Simulation summary

At the SG4 level, B2 CoGa (space group Pm-3m, #221) (-1% uniaxial strain parallel to [001]) shows a calculated electronic band gap of 0.00 eV.

According to HSE06, tetragonal HfZrTaCu (space group I4/mmm, #139) has a calculated electronic band gap of 0.00 eV.

At the HSE06+D3(BJ) level, trigonal HfZrTi2S8 (space group P3m1, #156) (-3% uniaxial strain parallel to [11-20]) shows a calculated electronic band gap of 0.82 eV.

At the PBE0 level, half-Heusler ZrPtPb shows a calculated electronic band gap of 1.72 eV.

At the HSE06 level, cubic Ti2Rh6B (space group Fm-3m, #225) shows a calculated electronic band gap of 0.00 eV.

According to r²SCAN, antiperovskite Lu3InN (space group Pm-3m, #221) has a calculated electronic band gap of 0.00 eV.

According to r²SCAN, trigonal Sn4CGe3 (space group P3m1, #156) has a calculated electronic band gap of 0.00 eV.

At the GGA-PBEsol level, orthorhombic Ru3CN2 (space group Amm2, #38) shows a calculated electronic band gap of 0.00 eV.

According to HSE06, Fe7Al2 (space group P-3m1) (+1.2% biaxial strain in the (0001) plane) has a calculated electronic band gap of 0.00 eV.

At the HSE06 level, trigonal BaSrAl4O8 (space group P-31m, #162) shows a calculated electronic band gap of 6.21 eV.

According to MGGAC, zinc blende BN has a calculated electronic band gap of 5.44 eV. Experimentally, it has a band gap of 6.2 eV (zinc blende, soft x-ray emission spectroscopy).

According to optB88-vdW, orthorhombic YHfTiIr2 (space group F222, #22) has a calculated electronic band gap of 0.00 eV.